Simulation summary

| Crystal | Symmetry | System | measured | Theory | Remark | Result |
|---|---|---|---|---|---|---|
| GaB12C2 | R-3m | - | - | MACE-MPA-0 (machine-learned potential) | - | volume 7.8 Å³ per atom |
| face-centered cubic Ag | - | 12 GPa | Ag (Fm-3m) at ambient pressure: density = 10.5 g/cm³ (pure); Ag (fcc, Fm-3m) at ambient pressure: a = 4.086 Å | GGA-PBEsol | - | lattice constant a 3.946 Å; density 11.66 g/cm³; mean distance to the nearest neighbour 2.790 Å; shortest distance from Ag to its first shell of neighbours 2.790 Å; longest distance from Ag to its first shell of neighbours 2.790 Å; change in volume -7.705 % |
| 21R-SiC | - | - | SiC (F-43m): formation enthalpy = -73.1 kJ/mol, or -0.379 eV per atom (give or take 0.033, at 298 K) | r²SCAN | doubtful: it includes the strain energy of another functional's geometry | formation energy -0.36 eV per atom |
| cubic AlLaO3 | Pm-3m | +3% [110] uniaxial strain | unstrained AlLaO3 (Pm-3m): volume = 11.11 Å³/atom (diffraction) | MACE-MPA-0 (machine-learned potential) | - | volume 11.3 Å³ per atom |